Simulation summary

Compound  Space group  System  Functional  Remark  Result  lab value
HfTe  P-6m2  -  DFT (PBEsol)  -  formation enthalpy -0.75 eV atom⁻¹  -
calcium palladium nitride Ca4Pd2N  I4/mmm  (100)-oriented surface, 9.3 Å thick  HSE06 hybrid DFT  doubtful: the k-mesh, or the interpolation on it, may be too coarse  electronic DOS in a window of about ±0.2 eV centered on the Fermi energy 0.293 states/eV per atom  -
Fe2PtNi  I-4m2  (100) surface, 5.5 Å film  PET-OMat-S (machine-learned potential)  -  specific surface energy 2.21 J m⁻²  -
Cd4 Hg1 Se1 Te4  P1  Zn_Cd center (site 4 of 4), 1 of 12 replaced  r2SCAN meta-GGA  -  energy of substitution 0.01 eV  -
Cd2 O1 Rb2 Se2  C2/m  -  HISS  -  theoretical bandgap energy 2.78 eV  -
tin(II) chloride (SnCl2)  C2/m  ultrathin sheet, 1 layer thick  DFT-LDA  doubtful: the cells may differ in a second way, such as a distortion that only some of them made, so their differences needn't come from the stated change  ionization energy 6.41 eV  SnCl2 (Pnma): ionisation energy = 6.6 eV (film, UPS)
intermetallic Ni3Fe  R-3m  -  DFT (PBEsol)  -  magnetic moment per atom 1.09 μB per atom  Ni3Fe (Cu3Au type, Pm-3m): saturation moment per atom = 1.2 μB (0 K, ordered state)
indium gallium fluoride In2GaF6  C2/m  -  DFT (PBEsol)  -  V/N 14.5 Å³/atom  -
intermetallic Pt7Pd2  P-31m  (0001)-oriented surface, 20.3 Å thick  DFT-LDA  -  WF 6.07 eV  -
yttrium copper tin sulfide Y3CuSnS7  P6_3  Bi_S center (site 1 of 3), 1 of 14 replaced  r2SCAN meta-GGA  -  lattice parameter along the a axis 9.827 angstrom; lattice parameter c 6.522 angstrom; average distance from the dopant site to its nearest neighbor 2.693 angstrom; volume change per atom 6.151 %  -
Ca2Pd3AgAs4  P-4m2  neutral As-on-Ag antisite, 40-atom cell  r2SCAN meta-GGA  -  electronic DOS in a window of about ±0.4 eV centered on the Fermi energy 0.346 states/eV per atom  -
BaSrLa2N2Se2  Pc  -  sX-LDA  -  theoretical bandgap energy 1.78 eV  -
hafnium tantalum silicide Hf2TaSi2  P4/mbm  (100)-oriented surface, 13.6 Å thick  HSE06 hybrid DFT  -  electronic DOS in a window of about ±0.2 eV centered on the Fermi energy 0.498 states/eV per atom  -
tin platinum sulfide SnPt4S10  P-1  -  HSE06 hybrid DFT  -  theoretical max. energy gap near EF 1.658 eV; theoretical occupied-unoccupied gap 1.658 eV  -
SiO2  Cc  Ge substituting for Si (site 2 of 2), 1 in 16  DFT (PBEsol)  -  theoretical max. energy gap near EF 5.291 eV; theoretical occupied-unoccupied gap 5.291 eV  undoped SiO2 (amorphous, fused silica): band gap = 8.9 eV
intermetallic PdAuAg4  C2/m  -  HSE06 hybrid DFT  doubtful: it includes the strain energy of another functional's geometry  formation enthalpy -0.10 eV atom⁻¹  -